Compound & Space group & Case & Functional & Remark & Result & experiment \\
\hline
orthorhombic TlPS$_3$ & No. 71 & - & DFT-HSE06 & - & volume 27.2 Å³ per atom & volume = 24.65 Å³/atom (diffraction) \\
cubic RhNiZn$_2$ & No. 225 & (1 1 0) surface, slab thickness = 8.2 Å & BLYP & doubtful: it includes the strain energy of another functional's geometry & surface energy 1.30 J/m² & - \\
tetragonal BaZnBiSb & No. 139 & - & DFT-HSE06 & - & calculated band gap 0.00 eV & - \\
trigonal ordered Al$_{0.5}$Ga$_{0.5}$N & No. 156 & (11$\bar{2}$0) surface, slab thickness = 7.9 Å & DFT-r2SCAN & - & surface energy 2.23 J/m² & - \\
monoclinic Sr$_2$Pd$_2$In$_3$ & No. 12 & point defect Cd$_{In}$ (4-fold site), 1 out of 12 & r2SCAN+SOC & doubtful: it includes the strain energy of another functional's geometry & substitution energy 0.38 eV & - \\
LaYAg2 & Fm-3m & (110) surface, 7.8 Å film & DFT-HSE06 & - & work function 3.01 eV & - \\
orthorhombic CaRhFeAs$_2$ & No. 22 & - & SevenNet-l3i5 (machine-learned potential) & - & volume 17.5 Å³ per atom & - \\
AuNiSb & F-43m & Ag substituting for Au, 1 in 8 & DFT-HSE06 & - & substitution energy 0.12 eV & - \\
cubic HfCr$_2$ & No. 227 & neutral point defect V$_{Cr}$, periodic cell with 24 atoms & AM05 & - & density of states within about 0.4 eV of the Fermi level 1.009 states/eV per atom & - \\
monoclinic Sn$_3$GeSi$_2$ & No. 8 & (0 1 0) surface, 8.5-Å-thick slab passivated with hydrogen & DFT-PBEsol & - & calculated band gap 0.98 eV & - \\
L12 Ni$_3$Ge & - & point defect Zn$_{Ge}$, 1 out of 8 & DFT-PBEsol & - & substitution energy 0.89 eV & - \\
Na2SrO2 & P-3m1 & (11-20) surface, 11.2 Å film & TM & - & calculated smallest direct gap 1.801 eV & - \\
tetragonal BaSr$_2$AlO & No. 123 & - & DFT (LDA) & - & density of states within about 0.4 eV of the Fermi level 0.656 states/eV per atom & - \\
Ti2V2AlN3 & P63/mmc & S substituting for N (next to 6 Ti), 5.56% S & DFT-PBEsol & - & density of states within about 0.4 eV of the Fermi level 0.538 states/eV per atom & - \\
orthorhombic LaBiIn$_2$O$_6$ & No. 31 & - & SevenNet-0 (machine-learned potential) & - & volume 14.4 Å³ per atom & - \\
cubic Ti$_3$TaN & No. 221 & neutral point defect V$_{Ta}$, pure-element reservoirs, 40-atom supercell & PET-OMat-S (machine-learned potential) & - & formation energy 1.62 eV & - \\
tetragonal BaAuAl$_2$Ge & No. 107 & (1 0 0) surface, slab thickness = 13.3 Å & DFT-r2SCAN & - & surface energy 0.85 J/m² & - \\
monoclinic Ga$_5$Al$_2$P$_4$Sb$_3$ & No. 8 & neutral point defect Al$_{Ga}$ (site 4 of 5), periodic cell with 42 atoms & MS1 & - & calculated gap between filled and empty levels 0.000 eV & - \\
orthorhombic Ru$_3$Rh$_2$CoAl$_6$ & No. 71 & neutral point defect V$_{Rh}$, periodic cell with 24 atoms & DFT-PBEsol & - & density of states within about 0.4 eV of the Fermi level 0.449 states/eV per atom & - \\
tetragonal AgZn$_2$AlSe$_4$ & No. 121 & (1 0 0) surface, slab thickness = 11.5 Å & DFT-r2SCAN & - & surface energy 0.65 J/m² & - \\
CuMnBiSe3 & P21/m & (010) surface, 5.9 Å film & DFT-PBEsol & not the ground state & ionization potential 4.39 eV & - \\
tetragonal LaCo$_2$P$_2$ & No. 129 & - & SOGGA & doubtful: it includes the strain energy of another functional's geometry & formation energy -1.07 eV per atom & - \\
hexagonal MnCu$_4$In & No. 186 & (10$\bar{1}$0) surface, slab thickness = 12.7 Å & DFT-PBEsol & - & surface energy 1.51 J/m² & - \\
Ti2NbAl3 & Cmmm & neutral Al-on-Nb antisite, 36-atom cell & DFT-PBEsol & - & density of states within about 0.4 eV of the Fermi level 0.668 states/eV per atom & - \\
rhombohedral Sr$_4$RuO$_6$ & No. 167 & - & DFT-r2SCAN & - & formation energy -2.62 eV per atom & - \\
ScBN2 & P3m1 & (11-20) surface, 9.1 Å film & DFT (LDA) & - & calculated band gap 1.15 eV & - \\
monoclinic MgAu$_3$Cu & No. 15 & point defect Pb$_{Mg}$, 1 out of 6 & OFR2 & - & density of states within about 0.4 eV of the Fermi level 0.286 states/eV per atom & - \\
monoclinic CuZrI$_6$ & No. 5 & neutral point defect V$_{Zr}$, periodic cell with 32 atoms & BEEF-vdW & - & net spin moment of the cell 1.998 μB; largest spin moment on one atom 0.291 μB & - \\
tetragonal Mo$_2$RuAl$_5$ & No. 123 & point defect Pd$_{Ru}$, 1 out of 4 & DFT-r2SCAN & - & substitution energy -0.83 eV & - \\
Cu3Au-type TiIr$_3$ & - & point defect La$_{Ti}$, 1 out of 8 & TPSS & doubtful: it includes the strain energy of another functional's geometry & substitution energy 3.21 eV & - \\
monoclinic Li$_4$NbFe$_3$O$_{12}$ & No. 3 & neutral point defect V$_{Fe}$ (site 3 of 3), periodic cell with 40 atoms & DFT-HSE06 & not the ground state; doubtful & calculated widest gap near the Fermi level 0.692 eV; calculated gap between filled and empty levels 0.692 eV; net spin moment of the cell 10 μB; largest spin moment on one atom 2.704 μB & - \\
ramsdellite TiO2 & Pnma & (100) surface, 4.7 Å film & DFT-HSE06 & - & calculated band gap 4.89 eV & bulk TiO2 (anatase, I41/amd): band gap = 3.2 eV (bulk) \\